DFT results

With PBEsol, we obtain for half-Heusler NaCdAs a mean atomic volume of 23.1 Å³ per atom. Experimentally, NaCdAs (Pnma) has a volume of 22.71 Å³/atom (diffraction). With r²SCAN, we obtain for Mg3ZrRh4 [P4/mmm, #123] a mean atomic volume of 15.4 Å³ per atom. With PBEsol, we obtain for Sc3Sb2Te [P-3m1, #164] a wavenumber of the lowest-lying optical phonon at the Brillouin zone centre (negative if imaginary) of 94.09 cm-1, a ρ_ab (phonon-limited, 300 K) of 21.95 μΩ·cm, a c-axis electron-phonon resistivity at room temperature of 25.45 μΩ·cm, an e-ph coupling constant of 0.220 and a 300 K electron mean free path of 9.861 nm. Calculations on Hf2MoRu [P4/mmm, #123] with PBEsol yield a bulk modulus B of 192 GPa.